Simulation summary

At the PBEsol level, orthorhombic AgCa in Cmcm, orthorhombic shows a cell volume per atom of 25.9 Å^3/atom. In experiments on it, the volume is 27.05 Å³/atom (diffraction). According to PBEsol, monoclinic PtCoGeSi (001) in P2₁, monoclinic (slab thickness = 11.0 Å) has a DOS within ~0.2 eV of EF of 0.433 states/eV per atom.